Simulation summary

Within DFT-PBE, dinickel silicide [#62] is found to have a volume of 11.0 Å³/atom. In the lab, it shows a volume of 10.92 Å³/atom (diffraction).

An isolated sheet of SnZrS₂Se₂ (+2% in-plane biaxial strain) was studied in RPBE, where its ionization potential equals 6.32 eV.

An isolated sheet of germanium telluride was studied in PW91+SOC, where its electron affinity equals 3.43 eV.

An isolated sheet of molybdenum disulphide (-0.5% uniaxial strain along the shortest lattice vector) was studied in non-SCC DFTB+LJ (tight binding), where its hole mass (harmonic mean over directions) equals 0.704 m_e, its energy relative to the unstrained cell equals 0.337 meV/atom and its uniaxial stress, positive in tension equals -0.684 N/m.

Within PBE+SOC, AgAu [#187] (remark: doubtful: it includes the strain energy of another functional's geometry) is found to have an energy relative to the CuPt type structure of 9.60 meV/atom.

WMo3 [P2/m] was studied in WC, where its density of states within about 0.4 eV of the Fermi level equals 0.614 states/eV per atom.

hcp lithium metal [#194] (biaxial ε_∥ = +2.4%, (11-20) plane) was studied in DFT-PBEsol, where its lowest optical phonon at the zone centre (negative if imaginary) equals 104.2 cm⁻¹.

AlGaIn₂O₆ [#187] was studied in DFT-PBEsol, where its volume equals 11.3 Å³/atom.

Within PET-OMat-S (machine-learned potential), Hg2Zn2S3Se [P3m1] is found to have a lowest optical phonon at the zone centre (negative if imaginary) of 25.33 cm⁻¹.

rubidium fluorosilicate [#225] (-0.5% [111] uniaxial strain) was studied in DFT-PBEsol, where its lattice constant a equals 8.400 Å, its density equals 3.507 g/cm³, its mean distance to the nearest neighbour equals 1.989 Å, its shortest distance from Rb to its first shell of neighbours equals 2.990 Å, its longest distance from Rb to its first shell of neighbours equals 3.002 Å and its mean transverse strain equals 0.135 %. When unstrained Rb2SiF6 (Fm-3m) is measured, the density is 3.3383 g/cm³ (293 K). When unstrained Rb2SiF6 (J1_1 (K2PtCl6 type), Fm-3m) is measured, a = 8.47 Å (diffraction).

NbAgS₃ [#161] was studied in HSE06@PBE, where its calculated smallest direct gap equals 1.184 eV.

tetragonal rutile vanadium dioxide (-3.6% [001] uniaxial strain) was studied in DFT-PBE, where its lattice constant a equals 4.635 Å, its lattice constant c equals 2.740 Å, its density equals 4.679 g/cm³, its mean distance to the nearest neighbour equals 1.907 Å, its shortest distance from O to its first shell of neighbours equals 1.907 Å and its longest distance from O to its first shell of neighbours equals 1.952 Å. Experimentally, unstrained VO2 (rutile, P42/mnm) has a = 4.551, c = 2.851 Å (346 K). Experimentally, unstrained VO2 (tetragonal, P42/mnm) has a density of 4.65 g/cm³ (theoretical density).

Hf₂SnSiO₈ [#71] was studied in DFT-PBE, where its hole mass (harmonic mean over directions) equals 1.608 m_e.

Within DFT-PBE, InBNP [R3m] is found to have a volume of 14.2 Å³/atom.

Within DFT (LDA), Pt₃TeSe₅ [#156] is found to have a density of states within about 0.2 eV of the Fermi level of 0.308 states/eV per atom.

cubic boron phosphide was studied in DFT-PBE, where its Poisson's ratio (Hill average) equals 0.117, its Vickers hardness (empirical estimate) equals 25.02 GPa, its longitudinal speed of sound in a polycrystal equals 11.36 km/s, its transverse speed of sound in a polycrystal equals 7.485 km/s and its elastic Debye temperature equals 1074 K. In experiments on it, the Poisson's ratio is 0.15 (polycrystal, derived from nanoindentation modulus and X-ray bulk modulus), the Knoop hardness is 3200 kgf/mm², or 31.38 GPa (100 g load) and the Debye temperature is 1025 K (zincblende).

Within PET-OMat-S (machine-learned potential), K₂Ge₂Se₅ [#11] (shear strain of +6.75% between the [001] and [010] directions) (remark: doubtful) is found to have an energy relative to the unstrained cell of 1.484 meV/atom and a shear stress of 0.208 GPa.

Within DFT-PBEsol, Ni4SiGe3 [Pm] (+1% biaxial strain in the (100) plane) is found to have a volume of 12.9 Å³/atom.

Li₂H₆SeSO₁₀ [#1] (+1.6% biaxial strain in (010), no Poisson relaxation) was studied in MACE-MPA-0 (machine-learned potential), where its energy relative to the unstrained cell equals 1.014 meV/atom and its mean in-plane stress, positive in tension equals 0.886 GPa.

Within DFT (LDA), vacancy-ordered double perovskite potassium hexabromostannate [#225] is found to have a formation energy of -1.47 eV/atom. In experiments on K2SnBr6 (phase not stated), the formation enthalpy is -1218 kJ/mol, or -1.4026 eV/atom (298 K).

TaNb₃As₂Bi₂ [#25] (+4.5% [001] uniaxial strain) was studied in MACE-MPA-0 (machine-learned potential), where its energy relative to the unstrained cell equals 8.279 meV/atom and its uniaxial stress, positive in tension equals 2.867 GPa.

Cd₆SSe₅ [#8] was studied in DFT (LDA), where its volume equals 27.0 Å³/atom.

PtMoTi₂ [#225] was studied in LDA (VWN), where its density of states within about 0.2 eV of the Fermi level equals 0.393 states/eV per atom and its mean Fermi velocity equals 3.600 10⁵ m/s.

Within SevenNet-0 (machine-learned potential), BiLa₄Sb₃ [#221] (-2.25% [001] uniaxial strain) is found to have an energy relative to the unstrained cell of 6.193 meV/atom and a uniaxial stress, positive in tension of -2.569 GPa.